Computed values

Compound  Symmetry  Case  Functional  Remark  Result  experiment
CuS3ScSn (010)  Cmc2_1  -  r²SCAN  -  surface energy per unit area 0.20 J/m2  -
Al3B2Ru4  P4/mmm  -  r²SCAN  -  G 123 GPa; Young's modulus 316 GPa  -
C2HfTa  R-3m  -  r²SCAN, with independent particles  -  film extinction coefficient at 193 nm 2.05; index of refraction of the film at 193 nm 2.24  -
ordered InSb0.25P0.75  Amm2  -  r²SCAN+rVV10  -  density 5.06 g/cc; formation energy with respect to competing phases 47 meV/atom; E_coh 3.27 eV/atom; total DOS at the Fermi energy 0.00 per eV per atom  -
Ca2MnO6Ti  P2_1/c  -  r²SCAN+U  -  incompressibility 194 GPa  -
Ga4NiRu3  Im-3m  -  r²SCAN+rVV10  -  average volume per atom 13.0 A^3/atom  -
Ge2O6Zr  P-31m  -  an optimally tuned hybrid (PBE-based, with a spin-orbit correction)  -  theoretical Eg^dir − Eg (optimally tuned hybrid) 0.18 eV  -
B4O7Sr (111)  Pmn2_1  -  r²SCAN  -  surface energy per unit area 1.18 J/m2  -
As2Pt8Y  C2/m  -  phonons alone in r²SCAN, at 300 K  -  electron mean free path λ at 300 K (r2SCAN) 4.0 nm  -
Co4Fe5Ge  C2/m  -  Meep, on r²SCAN  -  extinction ratio of the wire-grid polariser at a wavelength of 193 nm 19.3 dB; wire grid polarizer transmission (193 nm) 27 %  -
BeCNb3 (023)  Cmcm  -  r²SCAN  -  surface energy per unit area 2.78 J/m2  -
O4SiTh  I4_1/amd  -  r²SCAN  -  average volume per atom 13.5 A^3/atom  volume = 13.39 Å³/atom (diffraction)
Co2Ge2Y  I4/mmm  -  r²SCAN+rVV10  -  net spin moment 0.00 Bohr magnetons per atom  -
O5Tb2Ti  Pnma  -  r²SCANh  -  static relative permittivity 14.3  -
Y2Cu2Si3  Cmcm  -  r²SCAN  -  net spin moment 0.00 Bohr magnetons per atom  -
Mg2CdTe3  Cc  -  r²SCAN+rVV10  -  density 4.45 g/cc; formation energy with respect to competing phases 2 meV/atom; E_coh 2.92 eV/atom  -
Ba2AmZrO6  P4/mmm  -  HSE06 with independent particles, at long wavelengths  -  long-wavelength birefringence in the independent-particle approximation with HSE06 bands 0.051; independent-particle refractive index n(λ → ∞) from the HSE06 band structure 2.04  -
F6MgZr  P312  -  r²SCAN  -  formation energy from the elements -3.85 eV/atom  -
Ba8Mn8O21  Pm  -  r²SCAN+U  -  theoretical band gap 1.52 eV  -
sphalerite-type CdTe  -  -  r²SCAN+rVV10, Reuss's bound at 300 K  -  BR (300 K, r2SCAN) 42.0 GPa  bulk modulus = 42.4 GPa
CsErSe2  R-3m  -  HSE  4f levels left out  theoretical band gap 2.58 eV  -
SSe2Zr2  C2/m  -  r²SCAN  -  average volume per atom 22.2 A^3/atom  -
Ba2TiOF6  Cc  -  r²SCAN  -  formation energy from the elements -3.99 eV/atom  -
K3Nb2O8Sc  P-3m1  -  HSE  -  theoretical direct band gap 5.70 eV  -
Pt2Sn  I4/mmm  -  r²SCAN  -  incompressibility 170 GPa  -
BaCo4O7Tm  P1  -  r²SCAN+U+rVV10  4f moments left out; the magnetic order is undecided  net spin moment 0.00 Bohr magnetons per atom  -
GeHgO8P2 (11-2)  C2/m  -  r²SCAN  -  surface energy per unit area 0.74 J/m2  -
spinel CoFe2O4  -  start: r²SCAN+U  spin-polarised G₀W₀@r²SCAN+U  -  energy of the lowest unoccupied d state above the CBM (G0W0 from r2SCAN+U) 0.00 eV  -
N8Si6Sr  Imm2  -  r²SCAN  -  density 3.47 g/cc; formation energy with respect to competing phases -4 meV/atom; E_coh 5.84 eV/atom  -
O5Sc2Ti  Cmc2_1  temperature: 300, mass of: Ti, mass: 300.0  Boltzmann equation in r²SCAN, with Ti's mass set to 300  -  relative coherence contribution to the lattice thermal conductivity at 300 K (BTE, r2SCAN, one element's mass changed) 6.97 %; 4-phonon to total scattering rate ratio τ_4ph⁻¹/τ_tot⁻¹ for heat-carrying modes with one element's mass rescaled (phonon BTE, r2SCAN, 300 K) 9.8 %; Λ50 at 300 K (phonon BTE, r2SCAN, mass of one element changed) 61.5 nm; κL along a at 300 K (BTE, r2SCAN, one element's mass modified) 8.87 W m⁻¹ K⁻¹; r2SCAN lattice thermal conductivity κ_lat in the b direction at 300 K from the Boltzmann transport equation with one element's mass altered 5.06 W m⁻¹ K⁻¹; phonon thermal conductivity in the c direction at 300 K from the BTE with r2SCAN force constants and one element assigned a different mass 6.24 W m⁻¹ K⁻¹  -
BaCuLaTe3  Pnma  gap: HSE06, wavelength: 532, pitch: 239, height: 266  an index that was given by hand  with an index that was given by hand  metalens zone efficiency at 532 nm 21.5 %; index of refraction of the film at 532 nm 3.22; film extinction coefficient at 532 nm 0.30  -
ZrSnO4  Cmmm  -  HSE06, of the electrons alone, at long wavelengths  -  birefringence 0.135; optical refractive index 2.018  -